{"formula": "Y2AlN3", "sg": "No. 71", "case": "(010) plane strained biaxially by +2.4%", "xc": "HSE06 hybrid DFT", "calculated energy gap [eV]": 1.6}
{"formula": "cadmium orthosilicate (Cd2SiO4)", "sg": "No. 164", "case": "at the lattice parameters of Zn2SiO4", "xc": "DFT-LDA", "calculated energy gap [eV]": 2.2}
{"formula": "WMo2S2Se4", "sg": "No. 8", "case": "+2.4% [010] uniaxial strain", "xc": "r2SCAN+D3(BJ)", "calculated energy gap [eV]": 1.0}
{"formula": "ZnNi2Cu3", "sg": "P6/mmm", "case": "on the lattice of MgNi2Cu3", "xc": "HSE12s", "calculated energy gap [eV]": 0.0}
{"formula": "Y2CoNiB2N2", "sg": "No. 115", "xc": "HISS", "calculated energy gap [eV]": 0.0}
{"formula": "AgCNS", "sg": "Pnnm", "case": "+1.5% biaxial strain in the (001) plane, other dimensions held", "experiment": "AgCNS (C2/c): band gap = 3.4 eV (powder, nanostructure, diffuse reflectance)", "xc": "r2SCAN meta-GGA", "calculated energy gap [eV]": 2.7}
{"formula": "Ti2Pt2GaSb", "sg": "No. 122", "xc": "DFT-LDA", "calculated energy gap [eV]": 0.7}
{"formula": "L21 MnCo2Al", "case": "(001) plane strained biaxially by -0.8%", "xc": "HSE06 hybrid DFT", "calculated energy gap [eV]": 0.0}
{"formula": "ordered In0.2Al0.8P", "sg": "No. 8", "xc": "DSH", "calculated energy gap [eV]": 2.5}
{"formula": "tungsten digermanide (WGe2)", "sg": "No. 139", "case": "(001) plane strained biaxially by +1%", "xc": "OFR2", "calculated energy gap [eV]": 0.0}
{"formula": "CaMg3Te4", "sg": "No. 221", "xc": "DFT-LDA", "remark": "doubtful: the gap is so narrow that the bands may be crossed or inverted", "calculated energy gap [eV]": 0.1}
{"formula": "YZrCu2Sn2", "sg": "No. 187", "xc": "HSE06 hybrid DFT", "calculated energy gap [eV]": 0.0}
{"formula": "silver zinc phosphate (AgZnPO4)", "sg": "No. 82", "case": "(001) plane strained biaxially by +1.6%, remaining dimensions unchanged", "xc": "HSE06 hybrid DFT", "calculated energy gap [eV]": 3.8}
{"formula": "RhClI2", "sg": "No. 12", "xc": "HSE06+D3", "calculated energy gap [eV]": 2.0}
{"formula": "MgZn2N2", "sg": "No. 164", "case": "(0001) plane strained biaxially by +2%, remaining dimensions unchanged", "xc": "HSE06 hybrid DFT", "calculated energy gap [eV]": 1.3}
{"formula": "BeCuP", "sg": "R-3m", "xc": "HSE06 hybrid DFT", "calculated energy gap [eV]": 1.5}